First-principles data

Within PET-OMat-S (machine-learned potential), CsB2C6 in Amm2 (+0.8% uniaxial strain along [010]) is found to have a volume of 15.9 Å³ per atom.
TiTaSi2 in Pmm2 was studied in DFT-PBE, where its volume equals 15.5 Å³ per atom.
Within GFN1-xTB (tight binding), Ga₄PAs₃ in R3m (biaxially strained by +1% in the (0001) plane) is found to have a volume of 23.9 Å³ per atom.
Within SevenNet-0 (machine-learned potential), PbSiGe₂ in R3m (remark: doubtful: it relaxed to a cell whose proportions differ from the given one's by over 8%) is found to have a volume of 27.7 Å³ per atom.
Sn₂CSiO₈ in Cmmm was studied in SevenNet-0 (machine-learned potential), where its volume equals 11.6 Å³ per atom.
Within rVV10, Ge₃HfTi₂O₉ in P4mm is found to have a volume of 13.3 Å³ per atom.
InGaAl₂Sb₄ in Pmm2 was studied in PET-OMAD-S (machine-learned potential), where its volume equals 30.2 Å³ per atom.
Within vdW-DF-cx, InGaBiF in P6₃mc (remark: doubtful: it relaxed to a cell whose proportions differ from the given one's by over 8%) is found to have a volume of 27.3 Å³ per atom.
Experimentally, Li2O (Fm-3m) has a volume of 8.23 Å³/atom (diffraction). Li₂O in Pn3̄m was studied in DFT-PBE, where its volume equals 12.1 Å³ per atom.
MgZn₃O₄ in Amm2 (uniaxial strain ∥ [100]: -1%) was studied in DFT-PBEsol, where its volume equals 12.4 Å³ per atom.
PdPtAl₄ in R3̄m (at 7.5 GPa) was studied in PET-MAD-S 1.6 (machine-learned potential), where its volume equals 16.3 Å³ per atom.
Measurements on SrHBr (P4/nmm) find a volume of 21.99 Å³/atom (diffraction). SrHBr in P4/nmm was studied in DFT (LDA), where its volume equals 20.1 Å³ per atom.
CsBiO₃ in Pm3̄m was studied in PW91, where its volume equals 17.1 Å³ per atom.
As measured, AlN (P63mc) has a volume of 10.43 Å³/atom (diffraction). AlN was studied in PET-MAD-S 1.6 (machine-learned potential), where its volume equals 10.4 Å³ per atom.
NbWS₃Te in Pmm2 (uniaxial strain ∥ [001]: +2.4%) was studied in PBE+D3(BJ), where its volume equals 19.8 Å³ per atom.
Within PET-OMat-S (machine-learned potential), MgNiO₂ in C2/m (biaxially strained by -0.75% in the (001) plane) is found to have a volume of 9.4 Å³ per atom.
In the lab, unstrained SiC (P3m1) shows a volume of 10.34 Å³/atom (diffraction). Within Tersoff (force field), 15R-SiC (biaxially strained by -1.5% in the (0001) plane) is found to have a volume of 10.1 Å³ per atom.
TiZrO₄ in P4̄m2 was studied in DFT-PBEsol, where its volume equals 10.4 Å³ per atom.
Within SevenNet-0 (machine-learned potential), HfZrN₂ in Pmmn (biaxially strained by -1% in the (001) plane) is found to have a volume of 11.9 Å³ per atom.
As measured, unstrained In2S3 (R-3c) has a volume of 21.83 Å³/atom (diffraction). In2S3 in R-3m (-1% uniaxial strain along [1-100]) was studied in DFT (LDA), where its volume equals 21.2 Å³ per atom.
In experiments on Sn (Fd-3m), the volume is 34.19 Å³/atom (diffraction). Within DFT-PBEsol, alpha-Sn is found to have a volume of 34.8 Å³ per atom.
Within DFT-r2SCAN, Zn₂SSe in P3m1 (biaxially strained by +1% in the (0001) plane) is found to have a volume of 21.4 Å³ per atom.
KScCo2O6 in P4/mmm was studied in DFT-PBEsol, where its volume equals 10.1 Å³ per atom.
Ta₃TiSi₈ in C222 was studied in DFT-PBEsol, where its volume equals 14.2 Å³ per atom.